Task: estimate the GGA-PBEsol result for Fe2Si [P4/mmm] (spins alternating (110) planes).
Answer: computed band gap 0.00 eV

Task: estimate the GGA-PBEsol result for TiAl3Cu12 intermetallic [Fmm2] (uniaxial ε_[100] = +1%, ε⊥ = 0).
Answer: computed band gap 0.00 eV

Q: What does GGA-PBEsol give for NiCu6Zn intermetallic [P4/mmm] (+0.75% (001) biaxial strain)?
A: The computed band gap is 0.00 eV.

Q: What does GGA-PBEsol give for Ti6PdPt [Pm-3]?
A: The computed band gap is 0.00 eV.

Task: estimate the PBEsol+DMFT result for barium nickel oxide (Ba3NiO4) [R-3c] (uniaxial strain ∥ [0001]: -1%).
Answer: computed band gap 2.98 eV

Q: What does GGA-PBEsol give for Ba4CaTe5 [R-3m] (-1.5% biaxial strain in the (0001) plane)?
A: The computed band gap is 1.33 eV.

Q: What does WC give for Ti2PtAl3 intermetallic [P63/mmc]?
A: The computed band gap is 0.00 eV.

Task: estimate the sX-LDA result for Br3F [Cmc21] (at a pressure of 2 GPa).
Answer: computed band gap 2.31 eV

Task: estimate the GGA-PBEsol result for β-cristobalite silica [I-42d] (+2.4% (100) biaxial strain).
Answer: computed band gap 5.60 eV
As measured, unstrained SiO2 (quartz, P3121) has a band gap of 9.0 eV (approximate).

Task: estimate the TASK result for bismuth silver selenide (BiAgSe2) [P-421m].
Answer: computed band gap 1.00 eV
In the lab, BiAgSe2 (P-3m1) shows a band gap of 0.6 eV (at an unstated temperature).

Q: What does DFT-LDA give for Mg3Al2S5Se [R3]?
A: The computed band gap is 2.61 eV.

Q: What does HSEsol give for 1T-VTe2 [P-3m1]?
A: The computed band gap is 0.00 eV.

Q: What does r2SCAN+rVV10 give for γ-gallium selenide (at a pressure of 4.5 GPa)?
A: The computed band gap is 1.06 eV.
In experiments on GaSe (R3m) at ambient pressure, the band gap is 2.0 eV.

Q: What does r2SCAN+SOC give for TeCl [P-1]?
A: The computed band gap is 1.01 eV.

Task: estimate the r²SCAN result for strontium calcium iron nitride (SrCaFeN2) [C2/m] (uniaxial strain ∥ [100]: -1.5%).
Answer: computed band gap 1.10 eV

Q: What does HSE06+D3 give for CH6F6N3P [R-3m]?
A: The computed band gap is 7.16 eV.